Calculated properties

formula, symmetry, system, lab value, method, result
ordered Ge0.5Si0.5O2, P21, ε_biax = -0.8% in the (001) plane, -, PBEsol, calculated band gap 4.14 eV
In3Ga2AlN6, P3m1, +1.5% uniaxial strain along [11-20], -, PET-OMat-S (machine-learned potential), volume 13.8 Å³ per atom
ordered Zr0.25Ti0.75O2, Cmmm, -, -, PBEsol, lattice constant a 6.553 Å; lattice constant b 6.609 Å; lattice constant c 6.045 Å; density 4.603 g/cm³; mean distance to the nearest neighbour 1.959 Å
stannous selenide, -, "two-dimensional structure, using the GeSe cell parameters", -, PBEsol, ionization potential 4.11 eV
theta-aluminum(III) oxide, -, ε_biax = +1% in the (001) plane, unstrained Al2O3 (C2/m): volume 9.37 Å³/atom (diffraction), rigid-ion Morse (force field), volume 9.0 Å³ per atom
HfZrMo4N6, C2/m, -, -, PBEsol, energy of formation -0.86 eV per atom
lanthanum monoarsenide, F-43m, -, -, LDA, shear modulus (Hill average) 3.51 GPa; Young's modulus (Hill average) 10.28 GPa; energy relative to the rocksalt structure 607.1 meV/atom
AlInO3, R32, -, -, PBE, lattice constant a 5.240 Å; lattice constant c 13.76 Å; density 5.778 g/cm³; mean distance to the nearest neighbour 1.991 Å
GaBAs2, R3m, -, -, PBE, calculated band gap 0.25 eV
ordered Mg0.2Hg0.8S, I-4, under uniaxial strain of +3% in the [110] direction, -, r²SCAN, calculated smallest direct gap 0.515 eV
niobium(III) nitride, P63mc, -, -, revTPSS, density of states within about 0.2 eV of the Fermi level 0.287 states/eV per atom; mean Fermi velocity 3.251 10⁵ m/s
HfSSe, R3m, under uniaxial strain of +1.2% in the [1-100] direction, -, PBE+D3(BJ), "energy relative to the unstrained cell 1.184 meV/atom; uniaxial stress, positive in tension 1.446 GPa"